{"formula": "Rh5Pt3", "sg": "P4/mmm", "xc": "PET-OMAD-S (machine-learned potential)", "volume [A^3/atom]": 14.0}
{"formula": "Mn2Hg5 (100)", "sg": "P4/mbm", "case": "14.6 Å film", "xc": "DFT-r2SCAN", "E_vac − EF [eV]": 4.14}
{"formula": "MgSnO2", "sg": "Pmm2", "case": "sheet, 1 layer", "xc": "DFT (LDA)", "remark": "doubtful", "electron affinity (EA) [eV]": 2.48}
{"formula": "KScSe2 (11-20)", "sg": "R-3m", "case": "9.9 Å film", "xc": "DFT-HSE06", "surface energy γ [J/m2]": 0.53}
{"formula": "Ba3Si2As4 (001)", "sg": "C2/c", "case": "6.5 Å film", "xc": "DFT-HSE06", "calculated bandgap [eV]": 1.37}
{"formula": "La2Cr2CSi2", "sg": "I4/mmm", "case": "antimony at the silicon position (Sb_Si), 10% Sb", "xc": "r2SCAN+SOC", "N(E) within ~0.4 eV of EF [states/eV per atom]": 0.776}
{"formula": "CdI2-type HfSe2", "xc": "HSE06+D3(BJ)", "calculated largest gap near EF [eV]": 0.773, "calculated energy separation between the highest filled and lowest empty states [eV]": 0.773, "experiment": "band gap 1.22 eV (CdI2-type layered hexagonal, single crystal, 300 K, optical absorption)"}
{"formula": "Y4TaN5 (110)", "sg": "I4", "case": "10.5 Å film", "xc": "HSEsol", "N(E) within ~0.2 eV of EF [states/eV per atom]": 0.338}